{"formula": "GeSi2C3", "sg": "P3m1", "case": "V_C^0 defect (next to 3 Ge and 1 Si), pure-element reservoirs, 24-atom supercell", "xc": "PET-OMat-S (machine-learned potential)", "E_form [eV]": 2.0}
{"formula": "CuPt-ordered InGaAs2", "sg": "R3m", "case": "(11-20) surface, 6.3 Å film", "xc": "PBE", "electron affinity [eV]": 4.5}
{"formula": "Ti2NbMoAl12 intermetallic", "sg": "Pmmm", "case": "Ga_Al defect (site 5 of 6), 1 out of 24", "xc": "PBEsol", "substitution energy E_sub [eV]": -0.1}
{"formula": "In2Al3P4As", "sg": "R3m", "case": "(11-20) surface, 4.0 Å film", "xc": "LDA", "remark": "doubtful: it includes the strain energy of another functional's geometry", "γ_surf [J/m2]": 0.8}
{"formula": "potassium tantalum niobium oxide K2TaNbO6", "sg": "Fm-3m", "case": "Ta_Nb^0 defect, pure-element reservoirs, 40-atom supercell", "xc": "SevenNet-0 (machine-learned potential)", "E_form [eV]": -1.2}
{"formula": "Na2SrGeS4", "sg": "I-42m", "xc": "PBEsol", "cell volume per atom [Å³/atom]": 24, "measured": "Na2SrGeS4 (R3c): volume 23.15 Å³/atom (296 K, diffraction)"}
{"formula": "Sr2TiSnO6", "sg": "I4/m", "xc": "MACE-MPA-0 (machine-learned potential)", "cell volume per atom [Å³/atom]": 13}
{"formula": "Rb2SnBr3Cl3", "sg": "Fmm2", "xc": "PBE", "orientationally averaged electronic relative permittivity εr,∞": 2.978, "orientationally averaged refractive index in the long-wavelength limit": 1.726}